DFT results

[HSE] SrMgAuAg (R3m), (11-20) facet, t_film = 11.7 Å: work function = 3.39 eV
[r²SCAN] ScPdGa (Pnma), (001) facet, t_film = 3.7 Å: work function = 4.26 eV
[HSE] CoNiInSb (P2_1), (100) facet, t_film = 4.9 Å: work function = 4.51 eV
[GGA-PBEsol] WRh4Pt4 (I4/mmm), (100) surface, 8.2 Å film: work function = 5.26 eV
[mBEEF] Au2In3 (P63/mmc), (0001) surface, 19.9 Å film: work function = 3.98 eV
[HSE] HfCoSi3 (Cmmm), (100) facet, t_film = 7.6 Å: work function = 4.68 eV
[HSE] Sc5CuZn4 (P4/mmm), (110) facet, t_film = 9.3 Å: work function = 3.80 eV
[r²SCAN] LaPtPdIn (P-6m2), (11-20) facet, t_film = 11.5 Å: work function = 3.53 eV
[rev-vdW-DF2] 1T-TiTe2 (P-3m1), sheet, 1 layer (remark: doubtful): work function = 5.02 eV [experimental value: TiTe2 (1T-CdI2 type, P-3m1): work function 5.5 eV ((001) face, very-low-energy electron diffraction)]
[r²SCAN] Ru2Ni3Cu2 (R-3m), (11-20) facet, t_film = 5.2 Å: work function = 4.29 eV
[GGA-PBEsol] LaAuAs (P3m1), (11-20) facet, t_film = 8.8 Å: work function = 4.14 eV
[LDA] Y5CS5 (C2/m), (100) surface, 11.5 Å film: work function = 3.75 eV